Within SevenNet-0 (machine-learned potential), Pt3PdGe2Si2 in Pm, no. 6 is found to have a volume of 16 A^3/atom.

TiMo3Fe8 in P3m1 (-0.5% uniaxial strain along [0001]) was studied in LDA, where its volume equals 11 A^3/atom.

Within HSE06@PBE, ordered Hf0.5Zr0.5O2 in Pc, no. 7 is found to have a calculated minimum direct energy gap of 6.292 eV.

A sheet of Nb2Se2STe (-1% uniaxial strain in its plane, at right angles to a shortest lattice vector) was studied in PBEsol, where its DOS within ~0.2 eV of EF equals 0.873 states/eV per atom, its ΔE vs. the undeformed cell equals 1.175 meV per atom and its 2D uniaxial stress σ (positive in tension) equals -0.834 N/m.

Cu2O in Pn-3m, no. 224 (+2.4% biaxial strain in the (001) plane) was studied in rigid-ion Morse (force field), where its lowest Γ-point phonon frequency excluding acoustic modes (imaginary reported as negative) equals -60.11 cm^-1.

Within PBEsol, SnPb in Fm-3m, no. 225 (on the lattice of SnSb) (remark: doubtful) is found to have an average vF of 15.13 10⁵ m/s.

Fe4O3F5 in Amm2, no. 38 (-2.25% uniaxial strain along [010]) was studied in PBE, where its length of lattice vector a equals 6.112 angstrom, its cell parameter along the b axis equals 6.929 angstrom, its unit cell dimension c equals 6.385 angstrom, its theoretical density equals 4.499 g/cm³, its mean distance to the closest neighbouring atom equals 1.949 angstrom and its d_min(F–first shell) equals 2.024 angstrom.

A free-standing 2D crystal of BiSbTe3 was studied in PBE, where its length of lattice vector a equals 4.358 angstrom, its cell parameter along the b axis equals 7.570 angstrom, its mean distance to the closest neighbouring atom equals 3.041 angstrom and its thickness between the outermost atoms equals 7.500 angstrom.

Within HSE06, Tl2Al2SSe3 in P3m1, no. 156 is found to have a calculated bandgap energy of 1.4 eV.

Sr2NiTeO6 in I4/m, no. 87 was studied in r2SCAN, where its net magnetic moment μ equals 0.0 μ_B/atom.

HfVO4 in P-421m, no. 113 (+2% biaxial strain in the (001) plane, other dimensions held) was studied in PBEsol, where its calculated bandgap energy equals 0.0 eV.

Within GW (G0W0 from PBE), Hf3SSe5 in P3m1, no. 156 is found to have a calculated minimum direct energy gap of 2.035 eV.

TlGaS2 in P-6m2, no. 187 was studied in PBE+D4 (remark: doubtful: the gap is so narrow that the bands may be inverted), where its electron band mass equals 0.07 m₀.

Within r2SCAN, alpha-B in R-3m (+0.75% uniaxial strain along [1-100]) is found to have a length of lattice vector a of 4.925 angstrom, a unit cell dimension c of 12.51 angstrom, a theoretical density of 2.470 g/cm³, a mean distance to the closest neighbouring atom of 1.721 angstrom, a d_min(B–first shell) of 1.668 angstrom and a longest B bond length in the first coordination shell of 2.034 angstrom. In experiments on B (β-rhombohedral, R-3m), the density is 2.34 g/cm³ (grown with N2, under 0.2 wt% N). In experiments on unstrained B (R-3m), a = 4.918, c = 12.581 Å (diffraction).

Within PBEsol, Ga4Cl7 in R-3m, no. 166 (at 2 GPa) is found to have a hole effective mass (harmonic mean over directions) of 1.992 m₀.

Within PBEsol, Ce3SnO8 in C2/m, no. 12 is found to have a formation energy of -2.9 eV per atom.

MnFeC2O6 in R-3, no. 148 (+3% biaxial strain in the (0001) plane, other dimensions held) was studied in PBE, where its net magnetic moment μ equals 0.1 μ_B/atom.

CoCu2Ni in P3m1, no. 156 was studied in PBEsol, where its DOS within ~0.2 eV of EF equals 0.913 states/eV per atom, its average vF equals 3.197 10⁵ m/s, its spin polarization around the Fermi energy equals -62.17 % and its largest local magnetic moment (spin contribution) equals 1.604 μ_B.

MoCoAl10 in R-3, no. 148 was studied in PBEsol, where its volume equals 15 A^3/atom.

Within GFN1-xTB (tight binding), 3C-SiC in F-43m (at 6 GPa) is found to have a calculated bandgap energy of 1.9 eV. Experimentally, SiC (3C, F-43m) at ambient pressure has a band gap of 2.2 eV (298 K).

Within PBEsol, Mg2SSe in P3m1 is found to have a static εr of 7.

A free-standing 2D crystal of ordered HfSe0.75S1.25 (-1.2% biaxial strain in its plane) was studied in HSE06@PBE, where its calculated bandgap energy equals 1.3 eV.

Within EAM (force field), FeCo2PdNi4 in P-4m2, no. 115 is found to have a lowest Γ-point phonon frequency excluding acoustic modes (imaginary reported as negative) of 128.7 cm^-1.

Within PBEsol, Hf2Zr3TiN6 in P3m1, no. 156 (-3.6% biaxial strain in the (0001) plane) is found to have a volume of 11 A^3/atom.